Calculated properties

MgZn₂O₃ (I4/mmm, #139), at 6 GPa by rigid-ion Morse (force field) => mean atomic volume 8.9 Å^3/atom
Zr2Mo2CN3 (Cmmm) by PET-OMat-S (machine-learned potential) => mean atomic volume 11.4 Å^3/atom
Nb₃Mn₂Pd (P4/mmm, #123) by r2SCAN-L => mean atomic volume 15.1 Å^3/atom
Mg₃GeSe₄ (I4̄2m, #121) by r2SCAN+D3(BJ) => mean atomic volume 27.2 Å^3/atom
chalcopyrite ZnSnP2 (I-42d), +2.4% biaxial strain in the (100) plane by PBEsol => mean atomic volume 22.8 Å^3/atom
CaLaZn₄ (F4̄3m, #216) by PBEsol => mean atomic volume 19.7 Å^3/atom
Ba₂ZnCd₃O₆ (C2, #5) by MACE-MPA-0 (machine-learned potential) => mean atomic volume 16.1 Å^3/atom
Hf₂Se₄IBr₃ (P1, #1) by MACE-MPA-0+D3(BJ) (machine-learned potential) => mean atomic volume 27.9 Å^3/atom
ZrSi2-type hafnium disilicide by PBEsol => mean atomic volume 15.9 Å^3/atom [experimental value: volume = 16.23 Å³/atom (diffraction)]
Fr₂Ga₂P₂O (C2/m, #12) by AM05 => mean atomic volume 25.7 Å^3/atom
Zn₆SSe₂Te₃ (P3m1, #156) by r2SCAN => mean atomic volume 25.1 Å^3/atom
Hf₂Nb₂PdIn (Pm, #6) by PET-OMat-S (machine-learned potential) => mean atomic volume 19.4 Å^3/atom
Hg₄Zn₂S₃Se₃ (P3m1, #156), -0.75% biaxial strain in the (0001) plane by PET-OMAD-S (machine-learned potential) => mean atomic volume 24.6 Å^3/atom
fluorite-type PtAl2 (Fm-3m) by LDA => mean atomic volume 16.7 Å^3/atom [experimental value: volume = 17.20 Å³/atom (diffraction)]
RuPtGaAl (F4̄3m, #216) by LDA => mean atomic volume 13.4 Å^3/atom
NaLi3B2F10 (C2/m), +1% biaxial strain in the (001) plane by HSE06 => mean atomic volume 11.2 Å^3/atom
TaNiCo2Cu2 (Imm2) by r2SCAN+rVV10 => mean atomic volume 11.9 Å^3/atom
CuGaI4 (I-4), at 1 GPa by PBEsol+D3(BJ) => mean atomic volume 30.8 Å^3/atom [experimental value: CuGaI4 (I-4) at ambient pressure: volume = 35.91 Å³/atom (diffraction)]
NbVN₂ (P3m1, #156) by PET-MAD-S 1.6 (machine-learned potential) => mean atomic volume 11.8 Å^3/atom
SrFeIrSe₆ (P312, #149) by OFR2 => mean atomic volume 22.9 Å^3/atom
SnSTe (P-3m1) by rVV10 => mean atomic volume 28.1 Å^3/atom
Cu4Si2S4TeSe (Cm) by PBEsol+D3 => mean atomic volume 18.7 Å^3/atom
Mg₂ZrPt₄Ge (P4/mmm, #123) by rVV10 => mean atomic volume 17.3 Å^3/atom
KGaSe2 (I-42d) by MS-PBEl => mean atomic volume 30.6 Å^3/atom